Calculated properties

crystal  space group  case  functional  computed smallest direct gap [eV]  measured
MgZn₂Se₃(010) surface  Imm2  slab thickness = 12.2 Å  HSE06@PBE  2.945  -
tetragonal hafnium oxide(100) surface  -  slab thickness = 7.2 Å  HSE06@PBE  5.647  bulk HfO2 (phase not stated): smallest direct gap 5.9 eV
beta-silicon nitride(0001) surface  -  slab thickness = 7.3 Å  WC  1.874  bulk Si3N4 (Fd-3m): band gap 4.85 eV (powder, soft X-ray emission and absorption)
KLi₂PS₄  I4̄2m  -  HSE06@PBE  3.590  -
β-gallium selenide  -  two-dimensional crystal, 4-layer  HSE06@PBE  1.847  bulk GaSe (P63/mmc): smallest direct gap 1.97 eV (powder, diffuse reflectance)
tin dioxide  P3₂21  -  HSE06@PBE  3.419  SnO2 (rutile, P42/mnm): band gap 3.7 eV (0 K)
baddeleyite-type NbNO  P21/c  (010) surface, 7.5 Å film  HSE06@PBE  1.915  NbNO (P21/c): band gap 2.1 eV (film)
SnSeS  Imma  (110) surface, 13.5 Å film  HSE06@PBE  1.210  -
SrCaOsH₆(110) surface  F4̄3m  slab thickness = 10.4 Å  SCAN  2.283  -
hexagonal cadmium telluride(101̄0) surface  P6₃mc  slab thickness = 11.9 Å  DFT (PBEsol)  1.249  CdTe (wurtzite, P63mc): band gap 1.53 eV (nanostructure, micro-photoluminescence)
MgZn4SSe4  R3m  -  hybrid DFT (HSE06)  2.613  -
NaGe2N3  Cmc21  (110) surface, 15.1 Å film  DFT (PBE)  2.181  -
B₃NP₂(100) surface  Imm2  slab thickness = 9.0 Å  DFT (r2SCAN)  1.753  -
SiGe(100) surface  Pmma  d_slab = 3.9 Å, hydrogen termination  DFT (PBE)  2.179  -
monoclinic calcium carbide-II(010) surface  -  slab thickness = 6.1 Å  HSE06@PBE  3.217  -
cubic K3Sb  Fm-3m  (110) surface, 11.9 Å film  HSE06@PBE  0.866  K3Sb (cubic, Fm-3m): band gap 1.4 eV (p-type photocathode)